Computed values

| Crystal | Space group | System | Theory | Result | observed |
|---|---|---|---|---|---|
| Rh | Fm-3m | (111) surface, 6.5 Å film | DFT-PBEsol | density of states within about 0.2 eV of the Fermi level 1.654 states/eV per atom | - |
| CaMg2 | P63/mmc | (10-10) surface, 16.2 Å film | DFT-PBEsol | density of states within about 0.2 eV of the Fermi level 0.757 states/eV per atom | - |
| LaIn3(111) surface | Pm-3m | slab thickness = 10.9 Å | DFT (LDA) | density of states within about 0.2 eV of the Fermi level 0.520 states/eV per atom | - |
| PdIr(10-11) surface | R-3m | slab thickness = 9.4 Å | DFT-PBE | density of states within about 0.2 eV of the Fermi level 1.317 states/eV per atom | - |
| argentic oxide (AgO) | P42/mmc | - | DFT-PBEsol | density of states within about 0.2 eV of the Fermi level 0.439 states/eV per atom; mean Fermi velocity 3.607 10⁵ m/s | - |
| Ru2GaBi(001) surface | P21 | slab thickness = 15.2 Å | DFT-PBEsol | density of states within about 0.2 eV of the Fermi level 0.955 states/eV per atom | - |
| Ru2PSb(100) surface | Pmn21 | slab thickness = 6.3 Å | DFT-PBE | density of states within about 0.2 eV of the Fermi level 0.592 states/eV per atom | - |
| Mn3Sn | P63/mmc | - | DFT-PBE | density of states within about 0.2 eV of the Fermi level 0.867 states/eV per atom; spin polarisation near the Fermi level -0.04 %; largest spin moment on one atom 1.736 μB | ordered moment = 3 μB (hexagonal, AB-stacked breathing kagome, for Mn, neutron diffraction) |